[MACE-MPA-0 (machine-learned potential)] FeSb2 in I4/mcm: volume = 19.9 Å³/atom; vs measured: FeSb2 (Pnnm): volume = 20.94 Å³/atom (diffraction)
[TPSS] CrB-type ScSi, uniaxial [010] strain of -2%: density of states within about 0.2 eV of the Fermi level = 0.517 states/eV per atom, mean Fermi velocity = 4.345 10⁵ m/s
[DFT (PBEsol)] rock-salt TeZn: volume = 22.5 Å³/atom; vs measured: TeZn (F-43m): volume = 28.22 Å³/atom (diffraction)
[r2SCAN meta-GGA] AgInZrSe3 in P21/m: lattice constant a = 8.601 Å, lattice constant b = 3.943 Å, lattice constant c = 9.498 Å, density = 5.949 g/cm³, mean distance to the nearest neighbour = 2.745 Å, β of the conventional cell = 107.3 °
[DFT (PBEsol)] C4Hf2SiTi in P3m1: volume = 13.6 Å³/atom
[MS1] Rh2SnTi in I4/mmm: density of states within about 0.2 eV of the Fermi level = 0.327 states/eV per atom, mean Fermi velocity = 2.662 10⁵ m/s
[GAM] AgCsO2Rb4Te in P4/mmm: bulk modulus = 18 GPa
[DFT (PBEsol)] C3Si2Ti in P3m1 (remark: doubtful): static permittivity = 16.8
[DFT-LDA] BrMgSbSe2 in C2/m (remark: doubtful): hole mass (harmonic mean over directions) = 1.016 m_e
[DFT (PBEsol)] InNa3O6Tl2 in C2/m (remark: without LO-TO splitting): top optical phonon = 445 cm-1
[PBEsol+DMFT] GeLuTi in P4/nmm: largest lasting moment of a d shell in the paramagnet = 0.306 μB, largest instantaneous moment of a d shell = 1.662 μB, mass enhancement of the quasiparticles = 1.254
[HSE06 hybrid DFT] Mg3HgO4 in Pmmm: energy of formation = -2.02 eV/atom
[MS-B86bl] ordered Ga0.5Al0.5N in I-42d, +0.8% (100) biaxial strain: energy relative to the unstrained cell = 2.206 meV/atom, mean in-plane stress, positive in tension = 1.825 GPa
[HSE06 hybrid DFT] C2Nb2TaW in P3m1: calculated band gap = 0.00 eV
[HSE06 hybrid DFT] Pd2Si in Fm-3m: lowest optical phonon at the zone centre (negative if imaginary) = 158.7 cm⁻¹
[DFT-LDA] CsRb2As in Fm-3m: mean electron mass = 0.09 m_e